DFT-r2SCAN run on hcp Hf finished: mean atomic volume = 22.3 A^3/atom; vs experiment: volume 22.38 Å³/atom (diffraction)
DFT-PBEsol run on CeRhCd2In3 (space group P-4m2) finished: a = 4.600 Å, lattice constant c = 7.436 Å, crystallographic density Dx = 8.573 g/cm^3, mean nearest-neighbor separation = 2.854 Å, shortest Rh–X distance (X in the first shell) = 2.701 Å, d_max from Rh to its first coordination shell = 2.750 Å
MACE-MPA-0 (machine-learned potential) run on Ca2 Hf1 O6 Sn1 (space group Pmm2) finished: mean atomic volume = 13.9 A^3/atom
CHGNet 0.3.0 (machine-learned potential) run on Mn6 O1 (space group P-31m) (remark: doubtful: it relaxed to a cell whose proportions differ from the given one's by over 8%; without LO-TO splitting) finished: highest phonon wavenumber at q = 0 (without LO–TO splitting) = 462 cm-1
revPBE run on Ge1 N4 Si2 (space group Pm), biaxial ε∥ = +1.2%, (100) plane finished: calculated bandgap = 3.46 eV
DFT (LDA) run on Ge1 Si6 Sn5 (space group Cm) (remark: without LO-TO splitting) finished: highest phonon wavenumber at q = 0 (without LO–TO splitting) = 473 cm-1
DFT-r2SCAN run on Hf1 O8 Si1 Ti2 (space group Pmmm), under an applied pressure of 7.5 GPa finished: CBM effective mass = 1.06 m₀
DFT-r2SCAN run on dolomite CaMgC2O6 (space group R-3) finished: CBM effective mass = 1.84 m₀
optB88-vdW run on Ir1 Pt1 Si1 (space group F-43m) finished: density of states within about 0.2 eV of the Fermi energy = 0.296 states/eV per atom, Fermi velocity averaged over the Fermi surface = 10.49 10⁵ m/s
GFN1-xTB (tight binding) run on B4PAs2Sb (space group R3m) finished: lowest zone-centre optic mode frequency (negative when imaginary) = 81.84 cm-1
PBE+U run on Nb1 O4 Ti1 (space group P21/c) finished: density of states within about 0.4 eV of the Fermi energy = 0.385 states/eV per atom, spin polarization near EF = 60.42 %, max. atomic spin moment ms = 0.500 μ_B
DFT-r2SCAN run on C1 Li6 Se1 (space group P-6m2), under an applied pressure of 9 GPa finished: a = 3.863 Å, lattice constant c = 6.886 Å, crystallographic density Dx = 2.475 g/cm^3, mean nearest-neighbor separation = 2.080 Å, shortest C–X distance (X in the first shell) = 1.997 Å, d_max from C to its first coordination shell = 1.997 Å
DFT-PBE run on Ba2ZrTiO6 (space group P4/mmm), at 16 GPa finished: CBM effective mass = 0.58 m₀
DFT-PBEsol run on Ag (space group Fm-3m), at 2 GPa finished: density of states within about 0.2 eV of the Fermi energy = 0.260 states/eV per atom, Fermi velocity averaged over the Fermi surface = 14.29 10⁵ m/s, melting point = 1254 K; vs experiment: Ag (Fm-3m) at ambient pressure: melting point 960 °C, or 1233 K (99.9% Ag)
DFT (LDA) run on ZrSnSe4, sheet (remark: doubtful: it includes the strain energy of another functional's geometry) finished: formation enthalpy = -0.72 eV per atom
RPBE run on Ni2 Ru1 Ta1 (space group P4/mmm) finished: calculated bandgap = 0.00 eV
PET-MAD-S 1.6 (machine-learned potential) run on Cl1 F4 N1 Sn2 (space group Pmmm) finished: lowest zone-centre optic mode frequency (negative when imaginary) = -257.3 cm-1
rev-vdW-DF2 run on B3 N4 Sc1 (space group Pmm2) finished: formation enthalpy = -0.54 eV per atom
DFT-PBE run on Au1 Cu9 Ga2 (space group P3m1), biaxial ε∥ = -1.6%, (0001) plane finished: mean atomic volume = 13.3 A^3/atom
MACE-MPA-0 (machine-learned potential) run on BiRu2AsO6 (space group R3) (remark: doubtful: it relaxed to a cell whose proportions differ from the given one's by over 8%) finished: Hill-averaged shear modulus GH = 27.34 GPa, E_VRH = 74.47 GPa, elastic tensor component C11 = 145.0 GPa, elastic tensor component C12 = 103.0 GPa, elastic tensor component C13 = 64.21 GPa, elastic tensor component C33 = 96.32 GPa
DFT-r2SCAN run on MoReSe4, sheet finished: density of states within about 0.2 eV of the Fermi energy = 0.458 states/eV per atom
DFT-PBE run on Al2 S3 (space group R-3c) (remark: without LO-TO splitting) finished: highest phonon wavenumber at q = 0 (without LO–TO splitting) = 395 cm-1
SevenNet-l3i5 (machine-learned potential) run on Ru (space group Im-3m) (remark: doubtful: the cell is unstable against strain in DFT) finished: bulk modulus B = 274 GPa; vs experiment: Ru (P63/mmc): bulk modulus 320.8 GPa (300 K)
PET-OMat-S (machine-learned potential) run on Pb2HfTiO6 (space group I4/m), -1.5% biaxial strain in the (001) plane finished: mean atomic volume = 13.1 A^3/atom
r²SCAN+D4 run on NaCl-type LuS finished: mean atomic volume = 19.0 A^3/atom; vs experiment: volume 19.12 Å³/atom (diffraction)
PET-OMat-S (machine-learned potential) run on ordered Sn0.25Si0.75O2 (space group C2/m), biaxial ε∥ = -2%, (010) plane finished: mean atomic volume = 8.8 A^3/atom
DFT-PBE run on Li1 Na1 O4 V2 (space group P-3m1), in the unit cell of NaLiNb2O4 finished: Hill-averaged shear modulus GH = 68.18 GPa, E_VRH = 159.2 GPa, elastic tensor component C11 = 225.7 GPa, elastic tensor component C12 = 50.03 GPa, elastic tensor component C13 = -5.86 GPa
PBE+D3(BJ) run on AlGaN2 (space group P4/mmm), -0.5% uniaxial strain along [110] finished: strain energy = 0.210 meV atom⁻¹, axial stress under uniaxial loading (tensile positive) = -1.528 GPa
MACE-MPA-0 (machine-learned potential) run on Re2 W1 (space group P-3m1) finished: mean atomic volume = 15.6 A^3/atom
DFT-PBEsol run on Ca3 Pb1 (space group Pm-3m), biaxial ε∥ = +2%, (110) plane finished: mean atomic volume = 32.2 A^3/atom
rigid-ion Morse (force field) run on Co1 Ni1 O6 Ti2 (space group R3) finished: elastic tensor component C44 = 53.93 GPa
DFT-PBE run on Nb1 W2 (space group Fmmm) finished: mean atomic volume = 16.7 A^3/atom